## AuCu$_{2}$In (P$\bar{3}$m1, no. 164)
PBEsol results
remark: without LO-TO splitting
highest-frequency Γ mode without LO–TO splitting: 215 cm-1

## TiN (titanium(III) nitride), -1.2% [110] uniaxial strain
SevenNet-0 (machine-learned potential) results
E$_{strain}$: 1.312 meV atom⁻¹
longitudinal stress in uniaxial tension (+) or compression (−): -3.658 GPa

## ordered K$_{0.75}$Li$_{0.25}$Br (Pm$\bar{3}$m, no. 221)
PBE results
K$_{0}$: 15 GPa

## Ga2AlP2As (P3m1)
GW (G0W0@PBE) results
calculated band gap E$_{g}$: 2.07 eV

## WNb3 (P4/mmm)
PBEsol results
ρ(300 K): 10.8 micro-ohm cm

## Ba (Im-3m)
r²SCAN results
cell volume per atom: 65.3 A^3/atom
observed: volume = 62.50 Å³/atom (5 K, diffraction)

## CaZn2Sb2 (P-3m1), at 1.5 GPa
TPSS results
calculated band gap E$_{g}$: 0.00 eV
observed: CaZn2Sb2 (P-3m1) at ambient pressure: band gap = 0.26 eV (polycrystal, thermal gap from the Seebeck maximum)

## D022 tantalum trialuminide (I4/mmm, no. 139)
PBEsol results
second-order elastic constant C$_{13}$: 58.86 GPa
second-order elastic constant C$_{33}$: 290.6 GPa
second-order elastic constant C$_{44}$: 109.9 GPa
Drude ħω_p (rms average over x, y and z): 1.979 eV
in-plane Drude plasma frequency: 1.931 eV
c-axis Drude plasma frequency: 2.072 eV